Computed values

compound  symmetry  case  theory  remark  result  observed
Cs2PaF7  C2/c  (001) surface, 7.0 Å film  PBEsol  -  CBM depth below vacuum 3.21 eV  -
Cu2SiSe3  Imm2  neutral Se vacancy (next to 3 Cu and 1 Si), 30-atom cell  r2SCAN  -  mean outward NN displacement Δr around the defect -0.713 Å; maximum host-atom displacement Δr_max 1.187 Å  -
Hf2PdSi2  C2/m  Ge-on-Si substitution (next to 5 Hf, 3 Pd and 1 Si), 1 out of 12  HSE06  doubtful: it includes the strain energy of another functional's geometry  energy of substitution 0.50 eV  -
PtSi3Y2  P6/mmm  Sb-on-Si substitution, 1 out of 12  r2SCAN-L  -  N(E) within ~0.4 eV of EF 0.325 states/eV per atom  -
Na2HgSnSe4  I-4  -  r2SCAN+D3(BJ)  -  calculated energy band gap 1.53 eV  -
Sb2SnTe4  R-3m  -  r2SCAN+rVV10+SOC  -  calculated HOMO-LUMO energy gap ΔEHL 0.053 eV  -
AsCl6Li2Rb  R-3  -  LDA  -  orientationally averaged effective hole mass (harmonic average) 3.422 m_0  -
Cd2CuO8P2 (001) surface  P-1  19.5-Å-thick slab  r2SCAN  -  magnetic moment per atom 0.08 Bohr magnetons per atom  -
Ba2LiO6Ru (110) surface  Fm-3m  5.6-Å-thick slab  r2SCAN  -  valence band maximum below the vacuum level 4.93 eV  -
GdKS2 (11-20) surface  R-3m  6.1-Å-thick slab  HISS  -  calculated energy band gap 2.85 eV  GdKS2 (R-3m): band gap 3.76 eV (doped, band edge in photoluminescence excitation)
S2Se2SnW  Cm  2D sheet, N = 3 layers  rVV10  doubtful  WF 5.74 eV  -
AgCl  -  (001) slab, ca. 8 Å thick, outermost silver exchanged for sodium  BLYP  -  calculated Eg (direct) 3.415 eV  -
GeMg2PtSr  I4mm  neutral Ge vacancy, 25-atom host supercell, chemical potentials taken from the elemental phases  PET-OMat-S (machine-learned potential)  -  defect formation energy 1.42 eV  -
Os4S3Sb4Te  P1  -  PET-MAD-S 1.6 (machine-learned potential)  -  isotropic shear modulus μ (Hill approximation) 94.08 GPa; Young's modulus (Voigt–Reuss–Hill average) 230.3 GPa; highest zone-center phonon frequency of the computed cell 405.8 cm-1; OsSbTe–OsSbS mixing energy (P21/c endmembers as reference) 47.88 meV per atom; Poisson's ratio (Hill) 0.224; longitudinal acoustic velocity (polycrystalline average) 5.072 km/s  -
BaPd2Ga  P63/mmc  (10-10) surface, 11.4 Å film  mBEEF  -  WF 3.12 eV  -
AgCu2Ni (100) surface  I4/mmm  3.7-Å-thick slab  PBEsol  -  calculated energy band gap 0.00 eV  -
MgSr5  R32  Zr-on-Sr substitution (next to 3 Mg and 9 Sr), 1 out of 20  PBEsol  -  N(E) within ~0.4 eV of EF 1.334 states/eV per atom  -
Br2INa  P6_3/mmc  -  r2SCAN+D3(BJ)  -  E_f -1.14 eV/atom  -
AlC2Zr3 MAX phase  P6_3/mmc  Sc-on-Zr substitution (3-fold site), 4.17% Sc substitution  r2SCAN  -  N(E) within ~0.4 eV of EF 0.282 states/eV per atom  -
FeMnTi2 (110) surface  Fm-3m  8.3-Å-thick slab  PBEsol+DMFT  -  largest long-lived d-shell local moment in the paramagnetic state 2.341 Bohr magnetons; largest unscreened (instantaneous) d-shell local moment 2.873 Bohr magnetons  -
LaPt (110) surface  Fm-3m  16.8-Å-thick slab  rev-vdW-DF2  -  surface energy per unit area 1.20 J/m²  -
L12 TaCo3  Pm-3m  -  PBEsol  -  cell volume per atom 11.5 A^3/atom  volume 12.36 Å³/atom (diffraction)
ScZr4In  Cmmm  (010) surface, 7.1 Å film  mBEEF  -  WF 3.74 eV  -
HfMn2O6Sn  R3  In-on-Mn substitution (6-fold site), 1 out of 8  PBEsol+DMFT  -  largest long-lived d-shell local moment in the paramagnetic state 4.850 Bohr magnetons; largest unscreened (instantaneous) d-shell local moment 4.865 Bohr magnetons  -
MoNbS10Ta3  R3m  neutral S vacancy (site 4 of 10), 45-atom host supercell, chemical potentials taken from the elemental phases  LDA  doubtful: it includes the strain energy of another functional's geometry  defect formation energy 3.15 eV  -
Ga2O6Sr3  I4/mmm  -  r2SCAN  -  conduction-band effective mass 0.38 m_0  -
alpha-Sn  Fd-3m  substitutional Nb, 3.12% Nb substitution  r2SCAN  -  N(E) within ~0.4 eV of EF 0.227 states/eV per atom  -
B4Co4TaY  P4/mmm  neutral Co vacancy, 40-atom simulation cell  HSE06  -  N(E) within ~0.4 eV of EF 0.332 states/eV per atom  -
ordered Zr3Mo1.5W0.5  Amm2  -  PBEsol  doubtful: it relaxed to a cell whose proportions differ from the given one's by over 8%  N(E) within ~0.4 eV of EF 1.419 states/eV per atom; Zr3W2–Zr3Mo2 mixing energy (I4/mmm endmembers as reference) 0.841 meV per atom  -
HfPd2Pt (001) surface  Cmcm  9.2-Å-thick slab  PET-MAD-S 1.6 (machine-learned potential)  -  surface energy per unit area 1.84 J/m²  -
LaSiZn3 (100) surface  I4mm  8.3-Å-thick slab  r2SCAN  -  surface energy per unit area 1.27 J/m²  -
Co2Ni3Pt5  C2/m  -  PBEsol+SOC  -  magnetic moment per atom 0.74 Bohr magnetons per atom  -